{"formula": "tetragonal LiMg11Zn4Te16(1 1 0) slab", "sg": "#121", "xc": "DFT (r2SCAN)", "E_surf [J m-2]": 0.34}
{"formula": "SnTe5", "sg": "P2/m", "case": "(10-1) surface", "xc": "r2SCAN+rVV10", "E_surf [J m-2]": 0.37}
{"formula": "LaGaN", "sg": "Cmcm", "case": "(111) surface", "xc": "r2SCAN+rVV10", "work function [eV]": 2.90}
{"formula": "GaAlO3", "sg": "C2/m", "xc": "hybrid DFT (HSE06)", "computed direct band gap [eV]": 5.25, "experiment": "GaAlO3 (alloy, R-3c): band gap 6.45 eV (film, XPS energy-loss onset)"}
{"formula": "CaPd6Ag", "sg": "P4/mmm", "xc": "BEEF-vdW", "V/N [A^3/atom]": 17.2}
{"formula": "AgGa7Ti8O28", "sg": "P1", "xc": "hybrid DFT (HSE06)", "computed E_gap with SO coupling [eV]": 2.34, "mass density [g/cm^3]": 4.18, "E_hull (compound itself excluded from the hull) [meV/atom]": 123}
{"formula": "monoclinic Mn3O2(TeO3)2", "sg": "#12", "xc": "r2SCAN+U+rVV10", "mass density [g/cm^3]": 5.12, "E_hull (compound itself excluded from the hull) [meV/atom]": 53}
{"formula": "trigonal CaSnTeO6", "sg": "#163", "xc": "a hybrid's calculation of manganese's light (HSE06 ΔSCF on r2SCAN+U's structure, scaled to measurement)", "Mn²⁺ photoluminescence (PL) energy [eV]": 2.47}
{"formula": "hexagonal YPd2Ga(10-13) slab", "sg": "#194", "xc": "DFT-PBEsol", "work function [eV]": 3.81}
{"formula": "tetragonal Zr2Si2AsTe", "sg": "#129", "xc": "DFT (r2SCAN)", "area-weighted mean surface energy from the Wulff construction [J m-2]": 0.67, "area fraction of the dominant facet family in the Wulff shape [%]": 60, "flatness of the Wulff construction": 3.29, "elongation of the crystal's equilibrium form": 1, "sphericity Ψ of the equilibrium particle shape": 0.73, "energy of formation of a 5 nm nanocrystal [eV per atom]": -0.703}
{"formula": "PtAl", "sg": "P63/mmc", "xc": "DFT (r2SCAN)", "mass density [g/cm^3]": 11.10, "E_hull (compound itself excluded from the hull) [meV/atom]": 155, "energy of cohesion [eV per atom]": 5.59, "density of states at the Fermi level [per eV per atom]": 0.22, "experiment": "PtAl (P213): density 12.8 g/cm³ (X-ray)"}
{"formula": "K15Sc7Ir8O30", "sg": "C2/m", "xc": "the study of doping limits (r2SCAN, against HSE06's band edges)", "lowest Fermi level attainable by p-type doping, referenced to the VBM [eV]": -1.39, "n-type Fermi-level pinning position below the conduction band edge [eV]": 3.05}
{"formula": "monoclinic Cu6PtO8", "sg": "#12", "xc": "DFT (r2SCAN)", "shear modulus μ [GPa]": 25, "Young's modulus (Y) [GPa]": 69}
{"formula": "SrMnO3", "sg": "Pnma", "xc": "r2SCAN+rVV10", "mass density [g/cm^3]": 5.15, "E_hull (compound itself excluded from the hull) [meV/atom]": 40, "energy of cohesion [eV per atom]": 5.46}
{"formula": "antiperovskite Mg3AsN", "sg": "Pm-3m", "case": "vacancy: N", "xc": "r2SCAN, with the LDA for the positron", "positron bulk lifetime τ_b [ps]": 165, "fraction of the positron density within 2 Å of the N vacancy [%]": 11}
{"formula": "Lu6MgPt7", "sg": "R-3", "case": "(10-11) surface", "xc": "DFT (r2SCAN)", "E_surf [J m-2]": 1.38}